Zn3Te2Se in Cc by G0W0 with spin-orbit coupling => computed band gap 2.28 eV
Ru3Ba2O10 in C2/m by DFT (r2SCAN) => computed band gap 0.26 eV
dimagnesium tricarbide (Mg2C3) in C2/m by hybrid DFT (HSE06) => computed band gap 2.30 eV
TiWN2 in P4/mmm by DFT (r2SCAN) => computed band gap 0.00 eV
Ca2K3SbO6 in C2/m by hybrid DFT (HSE06) => computed band gap 4.51 eV
Al4CaSrO8 in P2_1 by hybrid DFT (HSE06) => computed band gap 6.01 eV
rhombohedral GeSe in R3m by G0W0 with spin-orbit coupling => computed band gap 0.62 eV; vs lab value: GeSe (orthorhombic, Pnma): band gap 1.16 eV
Sr3PN in Pm-3m by hybrid DFT (HSE06) => computed band gap 1.33 eV
rhombohedral tetraaluminium tricarbide by hybrid DFT (HSE06) => computed band gap 2.16 eV; vs lab value: band gap 2.3 eV (single crystal, optical absorption)
Ca3Ti2O7 in Cmc21 by an optimally tuned hybrid => computed band gap 4.64 eV; vs lab value: band gap 3.94 eV (single crystal, 300 K, optical absorption)
mullite-type Mn2BiO5 by hybrid DFT (HSE06) => computed band gap 2.89 eV; vs lab value: band gap 1.2 eV (approximate value)
SbAs3Te6 in Cm by hybrid DFT (HSE06) => computed band gap 0.70 eV
inverse perovskite InSc3N by DFT (r2SCAN) => computed band gap 0.00 eV
Sr2Ge in Fm-3m by hybrid DFT (HSE06) => computed band gap 0.76 eV
InScTe2 in R-3m by hybrid DFT (HSE06) => computed band gap 0.00 eV
NbNdCa2O6 in Pc by hybrid DFT (HSE06) (remark: 4f levels left out) => computed band gap 5.26 eV
PbInBa in Pnma by DFT (r2SCAN) => computed band gap 0.00 eV
SbTeBr in P3m1 by hybrid DFT (HSE06) => computed band gap 1.28 eV
K3AsO4 in I-42m by hybrid DFT (HSE06) => computed band gap 5.12 eV
InBiO4 in Cmmm by hybrid DFT (HSE06) => computed band gap 0.78 eV
tetraboron carbide (B4C) in Cm by hybrid DFT (HSE06) => computed band gap 3.79 eV; vs lab value: B4C (R-3m): band gap 2.09 eV (optical measurements)
YAsO in P4/nmm by r2SCAN+rVV10 => computed band gap 0.00 eV
Ge3As2Se6 in R-3m by hybrid DFT (HSE06) => computed band gap 0.57 eV
PtSiSb in Pbca by G0W0 with spin-orbit coupling => computed band gap 0.36 eV
Sc4SiN3 in C2/m by hybrid DFT (HSE06) => computed band gap 0.00 eV
CaAg2SnS4 in P-42m by hybrid DFT (HSE06) => computed band gap 1.80 eV
RbZnScTe3 in Cmcm by hybrid DFT (HSE06) => computed band gap 1.72 eV
Cu4S3Br in Pmn2_1 by DFT (r2SCAN) => computed band gap 0.00 eV
rock-salt SrTe in Fm-3m by hybrid DFT (HSE06) => computed band gap 2.44 eV; vs lab value: smallest direct gap 3.6 eV (optical spectroscopy)
V3TiO9 in Cc by hybrid DFT (HSE06) => computed band gap 1.69 eV
MnTeO3 in Pnma by hybrid DFT (HSE06) => computed band gap 4.03 eV
ZrHf2N4 in Pnma by hybrid DFT (HSE06) => computed band gap 2.01 eV